{"compound": "Ru5VTa2", "space_group": "Pbam, No. 55", "method": "DFT (PBEsol)", "remark": "without LO-TO splitting", "ω_max(Γ) [cm⁻¹]": 268}
{"compound": "Sn2Sr5", "space_group": "C2/c, No. 15", "method": "r2SCAN meta-GGA", "N(E) within ~0.4 eV of EF [states/eV per atom]": 0.457}
{"compound": "NiAs-type MgSe", "space_group": "P63/mmc", "system": "neutral Se interstitial, 36-atom cell", "method": "DD-RSH-CAM", "calculated largest eigenvalue gap in the neighborhood of the Fermi level [eV]": 3.621, "calculated energy separation between the highest filled and lowest empty states [eV]": 3.621, "experimental value": "undoped MgSe (zinc blende, F-43m): band gap = 4.05 eV (300 K)"}
{"compound": "Co3Se4O10Cl2", "space_group": "C2/m", "system": "In substituting for Co (site 1 of 2), 1 in 6", "method": "vdW-DF2", "largest on-site spin moment [Bohr magnetons]": 2.495}
{"compound": "IrTiP", "space_group": "P-62m, No. 189", "system": "(10-10) face, d_slab = 16.1 Å", "method": "r2SCAN meta-GGA", "surface formation energy [J m⁻²]": 2.35}
{"compound": "weissbergite (TlSbS2)", "space_group": "P-1, No. 2", "system": "(001) face, d_slab = 11.2 Å", "method": "HSE06 hybrid DFT", "calculated band gap [eV]": 2.26, "experimental value": "bulk TlSbS2 (P-1): band gap = 1.67 eV (direct)"}
{"compound": "AuCuIn4", "space_group": "P4/mmm", "system": "(101) surface, 7.4 Å film", "method": "r2SCAN meta-GGA", "remark": "doubtful", "N(E) within ~0.2 eV of EF [states/eV per atom]": 0.460}
{"compound": "Al3NiIr2Y3", "space_group": "P31m, No. 157", "system": "neutral interstitial aluminum, calculated in a cell of 27 atoms", "method": "r2SCAN meta-GGA", "greatest distance moved by any host atom [Å]": 0.875}
{"compound": "4H-SnS2", "system": "molybdenum-for-tin substitution, 1-in-8 replacement", "method": "PBE0", "remark": "doubtful: the moment doesn't fit the electron count, so bands are partly filled on this k-mesh", "calculated largest eigenvalue gap in the neighborhood of the Fermi level [eV]": 0.318, "calculated energy separation between the highest filled and lowest empty states [eV]": 0.000, "total magnetization of the cell [Bohr magnetons]": 1, "largest on-site spin moment [Bohr magnetons]": 0.931, "experimental value": "undoped SnS2 (4-layer polytype, P63mc): band gap = 2.22 eV (optical absorption)"}
{"compound": "Ti5Pd", "space_group": "P4/mmm", "system": "(110) surface, 6.1 Å film", "method": "DFT (PBEsol)", "surface formation energy [J m⁻²]": 1.91}
{"compound": "Ni5Ru", "space_group": "Pmmn, No. 59", "system": "(010) face, d_slab = 3.7 Å", "method": "HSE06 hybrid DFT", "calculated band gap [eV]": 0.00}
{"compound": "Mn3Fe2Co3", "space_group": "Pmm2", "method": "v2-sregTM", "remark": "doubtful", "net magnetization [Bohr magnetons per atom]": 0.21}
{"compound": "Pd3Se2", "space_group": "R3", "system": "S substituting for Se, 1 in 14", "method": "r²SCAN+SOC", "remark": "doubtful: it includes the strain energy of another functional's geometry", "energy of substitution [eV]": 0.09}
{"compound": "ilmenite-type VCuO3", "space_group": "R-3, No. 148", "system": "iron-for-vanadium substitution, 1-in-8 replacement", "method": "r²SCAN-L", "total magnetization of the cell [Bohr magnetons]": 3, "largest on-site spin moment [Bohr magnetons]": 3.689}
{"compound": "Nb4WSi3", "space_group": "I4/mcm", "system": "(101) surface, 9.0 Å film", "method": "HISS", "WF [eV]": 4.11}
{"compound": "GeSi2O6", "space_group": "C2/c, No. 15", "method": "r2SCAN meta-GGA", "volume per atom [Å³/atom]": 14.5}